Task: estimate the GGA-PBEsol result for Cu2ZnSiTe2Se2 in No. 1.
Answer: V/N 23.3 Å³/atom

Task: estimate the GGA-PBEsol result for Ti3Pt2PdZn2Al in No. 38.
Answer: V/N 14.7 Å³/atom

Task: estimate the GGA-PBEsol result for NiB (nickel monoboride) in No. 62.
Answer: V/N 7.9 Å³/atom
Experiment gives NiB (Cmcm) a volume of 8.02 Å³/atom (diffraction).

Task: estimate the GGA-PBEsol result for Hf2ZnC in R-3m.
Answer: V/N 15.7 Å³/atom

Task: estimate the r2SCAN+D3(BJ) result for Rh5Cu2 in No. 71.
Answer: V/N 13.0 Å³/atom

Task: estimate the r²SCAN result for Cr4Al5 in No. 139 (remark: doubtful).
Answer: V/N 14.6 Å³/atom

Q: What does GGA-PBEsol give for Sr2Ag2TeSBr2 in No. 74?
A: The V/N is 25.5 Å³/atom.

Q: What does rev-vdW-DF2 give for ordered Ba0.5Ca0.5O10 in No. 139?
A: The V/N is 15.3 Å³/atom.

Q: What does MACE-MPA-0 (machine-learned potential) give for CaNi4Si6 in No. 121?
A: The V/N is 14.3 Å³/atom.

Task: estimate the WC result for L10 FeNi in No. 123.
Answer: V/N 10.8 Å³/atom
As measured, FeNi (P4/mmm) has a volume of 11.49 Å³/atom (diffraction).

Task: estimate the MACE-MPA-0 (machine-learned potential) result for Sr2InReO6 in P21/c.
Answer: V/N 13.7 Å³/atom

Task: estimate the r²SCAN result for CaBiO2I in I4mm.
Answer: V/N 21.5 Å³/atom

Task: estimate the MACE-MPA-0 (machine-learned potential) result for Ca3MgMo4O16 in No. 5.
Answer: V/N 12.9 Å³/atom

Task: estimate the PET-OMat-S (machine-learned potential) result for CoNi2Sn4 in No. 12.
Answer: V/N 18.1 Å³/atom

Task: estimate the GGA-PBEsol result for Ag2In2Te3Se in No. 7.
Answer: V/N 31.5 Å³/atom

Task: estimate the PET-OMAD-S (machine-learned potential) result for Cs2Li2CdHgSe4 in No. 21.
Answer: V/N 27.4 Å³/atom

Task: estimate the GGA-PBEsol result for PdBiTe in P213.
Answer: V/N 24.5 Å³/atom

Q: What does r²SCAN give for NaAg2Cl3 in No. 139?
A: The V/N is 21.5 Å³/atom.

Task: estimate the HSE result for Cu3NiAl4 in No. 123.
Answer: V/N 12.8 Å³/atom

Q: What does GGA-PBEsol give for tetragonal Pt3Al in No. 127?
A: The V/N is 14.5 Å³/atom.

Task: estimate the GGA-PBEsol result for NiPt3S4 in No. 69.
Answer: V/N 17.6 Å³/atom

Q: What does r²SCAN give for K2PtH4 in No. 136?
A: The V/N is 18.0 Å³/atom.

Task: estimate the LDA result for SnTe2 (tin ditelluride) in No. 137 (remark: doubtful: it relaxed to a cell whose proportions differ from the given one's by over 8%).
Answer: V/N 33.8 Å³/atom

Task: estimate the r²SCAN result for InSnSb in F-43m.
Answer: V/N 32.3 Å³/atom